Simulation summary

Sr4In3AuN4 (I4mm) / r2SCAN meta-GGA / density of states within about 0.4 eV of the Fermi level 0.336 states/eV per atom
Zr2TiNi2Si3 (Cmc2_1) / r2SCAN+rVV10 / density of states within about 0.4 eV of the Fermi level 0.542 states/eV per atom
Hf2ZrSe3Te3 (P3m1) / PET-MAD-S 1.6 (machine-learned potential) (remark: doubtful: it includes the strain energy of another functional's geometry) / formation energy -1.28 eV/atom
TiZnPb2 (P4/mmm) / HSE06 hybrid DFT / bulk modulus 70 GPa
BaGa2Se4 (Cccm), (010) plane strained biaxially by +0.75% / vdW-DF2 / hole mass (harmonic mean over directions) 0.630 m_e / energy relative to the unstrained cell 0.587 meV/atom / mean in-plane stress, positive in tension 0.407 GPa
Li2MoF6 (P312), -0.5% biaxial strain in the (0001) plane / r2SCAN meta-GGA / magnetic moment 0.22 μB/atom
Ni2In3 (P-3m1), [11-20] axis strained uniaxially by -1.5% / SevenNet-0 (machine-learned potential) / energy relative to the unstrained cell 0.679 meV/atom / uniaxial stress, positive in tension -0.771 GPa
B11 TiAu (P4/nmm), +1.6% uniaxial deformation along [001], cell otherwise fixed / r2SCAN meta-GGA / mean distance to the nearest neighbour 2.732 Å / shortest distance from Au to its first shell of neighbours 2.732 Å / longest distance from Au to its first shell of neighbours 3.327 Å
C6N12O16 (P2_1/c), P = 1 GPa / PET-OMAD-S+D3(BJ) (machine-learned potential) / volume 11.2 Å³/atom [measured: C6N12O16 (P21/c) at ambient pressure: volume 12.14 Å³/atom (298 K, diffraction)]
BaMn3O4 (Cmmm) / DFT-LDA (remark: doubtful: it includes the strain energy of another functional's geometry) / formation energy -1.83 eV/atom
BaSrZrTiO6 (F-43m), [001] axis strained uniaxially by +1.5% / r2SCAN meta-GGA / calculated band gap 2.79 eV
Sc3Pd2Hg (P4/mmm) / PET-OMat-S (machine-learned potential) / volume 19.5 Å³/atom
BaMoH6 (R-3m) / DFT (PBEsol) / magnetic moment 0.28 μB/atom
BaTiSn2O6 (P4mm), with the lattice vectors of BaZrSn2O6 / HSE06 hybrid DFT / calculated smallest direct gap 3.216 eV
VSnS3Se (Pm) / rev-vdW-DF2 / density of states within about 0.2 eV of the Fermi level 0.431 states/eV per atom / spin polarisation near the Fermi level 41.31 % / largest spin moment on one atom 0.653 μB
Cu2In2S3Te (C2) / PBE0 / calculated band gap 1.80 eV
AlSiO3 (P-31m), +1% biaxial strain in the (0001) plane / r2SCAN-L / hole mass (harmonic mean over directions) 0.914 m_e / energy relative to the unstrained cell 2.412 meV/atom / mean in-plane stress, positive in tension 4.204 GPa
GaAlSTeSe (P1), -1% biaxial strain in the (100) plane / B3PW91 / onset of strong absorption (10 per μm) 3.695 eV / reflectance at 589 nm 19.72 % / refractive index at 589 nm 2.597 / extinction coefficient at 589 nm 0.000 / refractive index at 193 nm 2.778 / extinction coefficient at 193 nm 2.099
Cu2SrGeS4 (I-42m) / HSE06 hybrid DFT / calculated smallest direct gap 2.111 eV
TaCu2 (Fd-3m) / DFT (PBEsol) / density of states within about 0.2 eV of the Fermi level 1.726 states/eV per atom / shear modulus (Hill average) 58.86 GPa / Young's modulus (Hill average) 160.5 GPa / elastic constant C11 273.9 GPa / elastic constant C12 156.8 GPa / elastic constant C44 59.06 GPa
AuInTeSe (P4mm) / TPSS / volume 24.8 Å³/atom
CTe14 (R-3m) / rVV10 / onset of strong absorption (10 per μm) 0.784 eV / reflectance at 589 nm 53.33 % / refractive index at 589 nm 2.885 / extinction coefficient at 589 nm 3.104 / refractive index at 193 nm 1.591 / extinction coefficient at 193 nm 1.594
Ru4Au5 (I4/mmm) / r2SCAN meta-GGA / volume 15.8 Å³/atom
Ti4CrC2N3 (R3m) / PET-OMat-S (machine-learned potential) / volume 9.7 Å³/atom